With PBEsol, we obtain for NiPdSi₂ in No. 4 (ε_biax = +4.5% in the (100) plane) an atomic volume of 13.0 A^3/atom.
Calculations on SrAl₂ZrO₆ in No. 44 with rigid-ion Morse (force field) yield an atomic volume of 10.5 A^3/atom.
Calculations on CdSnS₂ in No. 187 with rVV10 yield an atomic volume of 31.2 A^3/atom.
Calculations on MnCo₂NiB₂ in No. 8 with PET-OMat-S (machine-learned potential) yield an atomic volume of 8.9 A^3/atom.
Calculations on Ag5Hg in P3m1 with PBE yield an atomic volume of 18.8 A^3/atom.
With PET-MAD-S 1.6 (machine-learned potential), we obtain for La₂NiSiTe₆ in No. 123 (under 5 GPa) an atomic volume of 26.4 A^3/atom.
Calculations on TiSe in No. 194 (ε_biax = -1.2% in the (0001) plane) with SevenNet-l3i5 (machine-learned potential) yield an atomic volume of 17.0 A^3/atom. Measurements on unstrained TiSe (P63/mmc) find a volume of 17.06 Å³/atom (diffraction).
Calculations on CuGaO₂ in No. 156 with PBE+U yield an atomic volume of 12.4 A^3/atom. Experimentally, CuGaO2 (R-3m) has a volume of 11.32 Å³/atom (diffraction).
With PET-OMat-S (machine-learned potential), we obtain for Fe₃Co₃Ga₂C in No. 99 (under 3 GPa) an atomic volume of 11.0 A^3/atom.
Calculations on FeSi-type CoGe with PW91 yield an atomic volume of 12.4 A^3/atom.
With PBEsol, we obtain for Mn₃CuAs₂ in No. 99 (ε_[110] = +1.2%, uniaxial) an atomic volume of 13.4 A^3/atom.
Calculations on Li₂LuCl₅ in No. 87 with WC yield an atomic volume of 22.6 A^3/atom.
With PBEsol, we obtain for Pt₈GeSi₇ in No. 8 (ε_biax = +0.5% in the (010) plane) an atomic volume of 15.3 A^3/atom.
With MACE-MPA-0 (machine-learned potential), we obtain for TiVO₄ in No. 7 an atomic volume of 10.6 A^3/atom.
With PBE+D3(BJ), we obtain for NbMoS₄ in No. 187 (ε_biax = +3% in the (0001) plane) an atomic volume of 18.9 A^3/atom.
Calculations on GeSi₂C₂Sn in No. 44 (under 6 GPa) with PBEsol yield an atomic volume of 14.3 A^3/atom.